First-principles data

ZrNiGe in P4/nmm, at a pressure of 5 GPa; DFT (r2SCAN); change in volume: -2.990 %
α-TeO2 in P41212; DFT-LDA; volume: 13.7 Å³/atom; vs measured: volume = 14.66 Å³/atom (diffraction)
Pd6Te5S in R32; DFT-LDA; volume: 19.6 Å³/atom
Ba3Sn5 in Cmcm, +3% equibiaxial strain in (001), other strain components zero; PET-MAD-S 1.6 (machine-learned potential); energy relative to the unstrained cell: 12.71 meV/atom; mean in-plane stress, positive in tension: 1.768 GPa
VCoGe2 in P4/nmm, under biaxial strain of +1% in the (001) plane; r²SCAN+SOC; density of states within about 0.2 eV of the Fermi level: 0.709 states/eV per atom
RuCoIr6 in P4/mmm, at a pressure of 10 GPa; vdW-DF3-opt2; computed band gap: 0.00 eV
HfTiVS6 in P3m1; PBEsol+DMFT; largest lasting moment of a d shell in the paramagnet: 0.790 μB; largest instantaneous moment of a d shell: 1.881 μB; mass enhancement of the quasiparticles: 1.701
titanite-type CaGe2O5 in C2/c, +2.4% equibiaxial strain in (100), other strain components zero; r²SCAN+rVV10; computed band gap: 2.80 eV
MnPd2Al4 in R-3m, FM; DFT-LDA; density of states within about 0.4 eV of the Fermi level: 0.561 states/eV per atom; spin polarisation near the Fermi level: -55.31 %; largest spin moment on one atom: 1.758 μB
In2CrO6 in I-42m; hybrid DFT (HSE06); computed smallest direct gap: 3.499 eV
Ti3Ru in P4/mmm; PET-OMat-S (machine-learned potential); energy relative to the Immm structure: 35.23 meV/atom
Cu4In2SnSb in Pm; DFT (r2SCAN); formation energy: 0.06 eV/atom